Crystal; Space group; Case; Theory; Remark; Result; expt.
PtAuSn8; C222; -; PBE; -; formation enthalpy -0.17 eV per atom; -
hcp Y; -; +0.75% uniaxial strain parallel to [11-20]; LDA; -; theoretical energy band gap 0.00 eV; unstrained Y (α, P63/mmc): band gap 0 eV (a metal, no gap)
MoCoGe; P-62m; -; MACE-MPA-0 (machine-learned potential); -; bulk modulus 217 GPa; -
ordered HgSe0.5Te0.5; P-4m2; -3% uniaxial strain parallel to [001]; LDA; -; lowest q = 0 optical phonon frequency ν_opt (minus sign if imaginary) 15.75 cm-1; -
InGaO3; Cm; +1% uniaxial strain along [010]; r2SCAN; doubtful: it includes the strain energy of another functional's geometry; energy difference ΔE with respect to the unstrained lattice 1.207 meV/atom; -
SnSe2; -; two-dimensional crystal, under an in-plane biaxial strain of +1%; HSE06@PBE; -; IP 6.59 eV; -
B2 TaMo; -; -; PBEsol; -; DOS near EF (about ±0.2 eV) 0.590 states/eV per atom; -
Sr5Fe2IrO10; I4/mmm; -; PBE+U; -; volume per atom 14.7 Å3/atom; -
CaSrTi2O6; Pmm2; -; r2SCAN; doubtful: it includes the strain energy of another functional's geometry; formation enthalpy -3.42 eV per atom; -
Ru2CoRh; Pmm2; -; PET-OMat-S (machine-learned potential); not the ground state; bulk modulus 232 GPa; -
InGaAsSb; Cm; -; r2SCAN+rVV10; -; "crystal density 5.583 g/cm^3; mean nearest-neighbour distance 2.559 Å; unit cell dimension a 15.99 Å; lattice parameter b 4.289 Å; length of lattice vector c 7.455 Å; β (conventional cell) 117.5 °"; -
Li2CuO2; Immm; -; PET-OMat-S (machine-learned potential); -; lowest q = 0 optical phonon frequency ν_opt (minus sign if imaginary) 230.6 cm-1; -
Cu2Bi; P63/mmc; pressure: 6 GPa; LDA; -; DOS near EF (about ±0.2 eV) 0.372 states/eV per atom; -
rocksalt BaS; Fm-3m; -; PBE; -; me* 0.45 m_e; -
beta-CsPbI3; -; -; PBE; -; me* 0.20 m_e; -
Pb2GeSe3; P-3m1; -; MACE-MPA-0 (machine-learned potential); -; "elastic constant C44 36.39 GPa; Poisson's ratio (Voigt–Reuss–Hill average) 0.294; longitudinal wave velocity of the polycrystalline aggregate 3.317 km/s; S-wave velocity of the polycrystalline material 1.793 km/s; θD from elastic constants 197.3 K"; -
LiNbO3-type ZnTiO3; R3c; -; MACE-MPA-0 (machine-learned potential); -; formation enthalpy -2.51 eV per atom; ZnTiO3 (R-3): formation enthalpy -309.1 kcal/mol (298 K)
RuPtPdNi; Pmmm; +1.5% [001]/[010] shear strain; LDA; -; "DOS near EF (about ±0.2 eV) 1.452 states/eV per atom; energy difference ΔE with respect to the unstrained lattice 1.409 meV/atom; shear stress 2.239 GPa"; -
SrMn3Fe4O12; Immm; -; PBE+U; -; volume per atom 10.7 Å3/atom; -
ScBN2; P-6m2; in the AlBN2 lattice; vdW-DF2; -; theoretical energy band gap 0.00 eV; -
Fe3Co2; I4/mmm; -; EAM (force field); -; bulk modulus 184 GPa; -
PbBr2; Cmce; biaxial ε∥ = -0.5%, (001) plane; GW (G₀W₀@LDA); -; theoretical direct band gap 3.813 eV; unstrained PbBr2 (Pnma): band gap 4.1 eV (8 K, two-photon excitation spectroscopy)
InGaSeTe; R3m; -; PBE+D3(BJ); -; formation enthalpy -0.33 eV per atom; -
MnFe2Pt; P-6m2; -; MACE-MPA-0 (machine-learned potential); -; "elastic constant C44 32.44 GPa; Poisson's ratio (Voigt–Reuss–Hill average) 0.339; longitudinal wave velocity of the polycrystalline aggregate 4.190 km/s; S-wave velocity of the polycrystalline material 2.067 km/s; θD from elastic constants 296.0 K"; -